DFT results

Calculations on tetragonal PbSnSi14 (P-42m) with GGA-PBEsol yield a density of 3.429 g/cm³, a mean distance to the nearest neighbour of 2.398 Å, a lattice constant a of 5.584 Å, a lattice constant c of 11.17 Å and a mean distance from the Pb site to its 4 nearest neighbours of 2.572 Å.
With r²SCAN, we obtain for monoclinic Nb2ZrHfS8 (C2/m) a density of 4.564 g/cm³, a mean distance to the nearest neighbour of 2.495 Å, a lattice constant a of 12.50 Å, a lattice constant b of 6.938 Å, a lattice constant c of 7.365 Å and a β of the conventional cell of 125.8 °.
With r²SCAN, we obtain for monoclinic Al2GaScSb4 (Cm) a density of 4.381 g/cm³, a mean distance to the nearest neighbour of 2.693 Å, a lattice constant a of 14.87 Å, a lattice constant b of 4.397 Å, a lattice constant c of 7.707 Å and a β of the conventional cell of 99.36 °.
Calculations on B2 IrAl with r²SCAN yield a density of 13.56 g/cm³, a mean distance to the nearest neighbour of 2.593 Å, a lattice constant a of 2.994 Å and a mean distance from the Al site to its 8 nearest neighbours of 2.593 Å. Experimentally, IrAl (Pm-3m) has a density of 13.709 g/cm³ (X-ray) and a = 2.983 Å (powder).
Calculations on trigonal ordered Ga0.75In0.25Sb (P3m1) with GGA-PBEsol yield a density of 5.626 g/cm³, a mean distance to the nearest neighbour of 2.669 Å, a lattice constant a of 4.373 Å, a lattice constant c of 14.45 Å and a mean distance from the In site to its 4 nearest neighbours of 2.767 Å.
Calculations on tetragonal AlScLa2O6 (P4/mmm) with GGA-PBE yield a density of 6.004 g/cm³, a mean distance to the nearest neighbour of 2.089 Å, a lattice constant a of 3.974 Å, a lattice constant c of 7.807 Å and a mean distance from the La site to its 12 nearest neighbours of 2.794 Å.
Calculations on cubic Cs2HfCl6 (caesium hafnium chloride) (Fm-3m) with GGA-PBEsol yield a density of 3.960 g/cm³, a mean distance to the nearest neighbour of 2.715 Å, a lattice constant a of 10.33 Å and a mean distance from the Hf site to its 6 nearest neighbours of 2.447 Å. When it is measured, the density is 3.9 g/cm³ (single crystal) and a = 10.421 Å (300 K, powder X-ray diffraction).
Calculations on Mn2CoFeGe2 (P-6m2) with GGA-PBEsol yield a density of 8.697 g/cm³, a mean distance to the nearest neighbour of 2.377 Å, a lattice constant a of 4.040 Å, a lattice constant c of 4.996 Å and a mean distance from the Fe site to its 11 nearest neighbours of 2.529 Å.
Calculations on orthorhombic ZnCdGeO4 (Imma) with GGA-PBEsol yield a density of 6.414 g/cm³, a mean distance to the nearest neighbour of 1.967 Å, a lattice constant a of 6.018 Å, a lattice constant b of 6.079 Å, a lattice constant c of 8.900 Å and a mean distance from the Ge site to its 6 nearest neighbours of 1.964 Å.
With GGA-PBE, we obtain for rock-salt TiN (Fm-3m) a density of 5.356 g/cm³, a mean distance to the nearest neighbour of 2.125 Å, a lattice constant a of 4.249 Å and a mean distance from the N site to its 6 nearest neighbours of 2.125 Å. As measured, it has a density of 5.29 g/cm³ and a = 4.24 Å (cubic, 298 K).
Calculations on rutile hafnium dioxide with GGA-PBEsol yield a density of 9.286 g/cm³ and a lattice constant c of 3.215 Å. Measurements on HfO2 (phase not stated) find a density of 10.2 g/cm³.
Calculations on orthorhombic SnTiO4 (Cmmm) with GGA-PBE yield a density of 5.477 g/cm³, a mean distance to the nearest neighbour of 2.001 Å, a lattice constant a of 6.705 Å, a lattice constant b of 6.730 Å, a lattice constant c of 3.098 Å and a mean distance from the Ti site to its 6 nearest neighbours of 1.989 Å.
Calculations on hexagonal ordered GaTe0.75Se0.25 (P-6m2) with r2SCAN+D3(BJ) yield a density of 5.306 g/cm³, a mean distance to the nearest neighbour of 2.521 Å, a lattice constant a of 3.998 Å and a lattice constant c of 33.49 Å.
With GGA-PBEsol, we obtain for tetragonal Cu2MgSiTe4 (I-4) a density of 5.251 g/cm³, a mean distance to the nearest neighbour of 2.575 Å, a lattice constant a of 6.011 Å, a lattice constant c of 12.07 Å and a mean distance from the Si site to its 4 nearest neighbours of 2.562 Å.
With r²SCAN, we obtain for spinel CdY2S4 (Fd-3m) ((001)-plane biaxial strain: -0.5%) a density of 3.920 g/cm³, a mean distance to the nearest neighbour of 2.613 Å, a shortest distance from Cd to its first shell of neighbours of 2.565 Å, a longest distance from Cd to its first shell of neighbours of 2.565 Å and a strain normal to the (001) plane of 0.614 %. As measured, unstrained CdY2S4 (spinel, Fd-3m) has a density of 3.94 g/cm³ (X-ray density).
With r²SCAN, we obtain for L12 Pb3La (Pm-3m) ((001)-plane biaxial strain: +2%) a density of 10.28 g/cm³, a mean distance to the nearest neighbour of 3.490 Å, a shortest distance from La to its first shell of neighbours of 3.490 Å, a longest distance from La to its first shell of neighbours of 3.569 Å and a strain normal to the (001) plane of -2.591 %.
Calculations on orthorhombic Sn2CdMgSe4 (Cmmm) with GGA-PBE yield a density of 5.686 g/cm³, a mean distance to the nearest neighbour of 2.898 Å, a lattice constant a of 8.295 Å, a lattice constant b of 11.72 Å, a lattice constant c of 4.146 Å and a mean distance from the Se site to its first shell of neighbours of 2.975 Å.
Calculations on wurtzite indium monoarsenide with GGA-PBE yield a density of 5.356 g/cm³, a mean distance to the nearest neighbour of 2.671 Å, a lattice constant a of 4.357 Å, a lattice constant c of 7.157 Å and a mean distance from the As site to its 4 nearest neighbours of 2.673 Å. In the lab, it shows a = 4.274 Å (wurtzite). In the lab, InAs (F-43m) shows a density of 5.66 g/cm³ (300 K).
With GGA-PBEsol, we obtain for monoclinic ordered Mg0.25Zn0.75S (Cm) a density of 3.609 g/cm³, a mean distance to the nearest neighbour of 2.334 Å, a lattice constant a of 14.22 Å, a lattice constant b of 3.836 Å, a lattice constant c of 6.654 Å and a β of the conventional cell of 117.8 °.
With PBE+D3(BJ), we obtain for rhombohedral LiSbBr4 (R-3m) a density of 4.701 g/cm³, a mean distance to the nearest neighbour of 2.832 Å, a lattice constant a of 4.103 Å, a lattice constant c of 32.58 Å and a mean distance from the Sb site to its 6 nearest neighbours of 2.899 Å.
Calculations on Te3O5Se4 (Amm2) with rev-vdW-DF2 yield a density of 4.633 g/cm³, a mean distance to the nearest neighbour of 2.092 Å, a lattice constant a of 3.830 Å, a lattice constant b of 7.816 Å, a lattice constant c of 18.65 Å and a mean distance from the Te site to its first shell of neighbours of 1.991 Å.
With GGA-PBE, we obtain for tetragonal ZrGeO4 (zirconium orthogermanate) (P-4m2) a density of 5.732 g/cm³, a mean distance to the nearest neighbour of 1.960 Å, a lattice constant a of 3.464 Å, a lattice constant c of 5.502 Å and a mean distance from the Zr site to its 4 nearest neighbours of 1.989 Å.
With GGA-PBE, we obtain for tetragonal TaAlCa2O6 (P4/mmm) a density of 5.415 g/cm³, a mean distance to the nearest neighbour of 2.050 Å, a lattice constant a of 3.896 Å, a lattice constant c of 7.760 Å and a mean distance from the Al site to its 6 nearest neighbours of 1.936 Å.
Calculations on monoclinic ordered Si0.5Ge2.5P4 (Pm) with GGA-PBEsol yield a density of 3.391 g/cm³, a mean distance to the nearest neighbour of 2.313 Å, a lattice constant a of 9.706 Å, a lattice constant b of 3.746 Å, a lattice constant c of 9.853 Å and a β of the conventional cell of 119.1 °.
Calculations on rhombohedral Cd2PF (R-3m) (pressure: 2.5 GPa) with GGA-PBEsol yield a density of 7.260 g/cm³, a mean distance to the nearest neighbour of 2.700 Å, a shortest distance from F to its first shell of neighbours of 2.694 Å, a longest distance from F to its first shell of neighbours of 2.694 Å and a change in volume of -10.77 %.
Calculations on double perovskite barium yttrium niobate ((001)-plane biaxial strain: +0.75%) with r²SCAN yield a density of 5.995 g/cm³, a mean distance to the nearest neighbour of 2.222 Å, a shortest distance from Ba to its first shell of neighbours of 2.999 Å, a longest distance from Ba to its first shell of neighbours of 3.015 Å and a strain normal to the (001) plane of -0.376 %. As measured, unstrained Ba2YNbO6 (Fm-3m) has a density of 6.11 g/cm³.
Calculations on hexagonal HgPb5S6 (P-6m2) with r²SCAN yield a density of 6.319 g/cm³, a mean distance to the nearest neighbour of 2.796 Å, a lattice constant a of 4.975 Å, a lattice constant c of 17.52 Å and a mean distance from the Pb site to its 4 nearest neighbours of 2.876 Å.
With rev-vdW-DF2, we obtain for monoclinic ScBN2 (Cm) (pressure: 12 GPa) a density of 3.817 g/cm³, a mean distance to the nearest neighbour of 1.672 Å and a mean distance from the Sc site to its first shell of neighbours of 2.158 Å.
With GGA-PBEsol, we obtain for trigonal CO2 (carbon dioxide) (P3221) (pressure: 4 GPa) a density of 3.466 g/cm³, a mean distance to the nearest neighbour of 1.389 Å and a shortest distance from C to another atom of 1.389 Å. Measurements on CO2 (dry ice, Pa-3) at ambient pressure find a density of 1.563 g/cm³.
Calculations on In2PSb (R3m) with r²SCAN yield a density of 5.237 g/cm³, a mean distance to the nearest neighbour of 2.632 Å, a lattice constant a of 4.402 Å, a lattice constant c of 21.68 Å and a mean distance from the In site to its 4 nearest neighbours of 2.704 Å.
With GGA-PBE, we obtain for TiBrCl (F-43m) a density of 4.001 g/cm³ and a mean distance to the nearest neighbour of 2.802 Å.
Calculations on hexagonal ordered W0.5Mo0.5O2 (P-6m2) with rev-vdW-DF2 yield a density of 8.253 g/cm³, a mean distance to the nearest neighbour of 2.044 Å, a lattice constant a of 2.825 Å, a lattice constant c of 10.01 Å and a mean distance from the O site to its 3 nearest neighbours of 2.044 Å.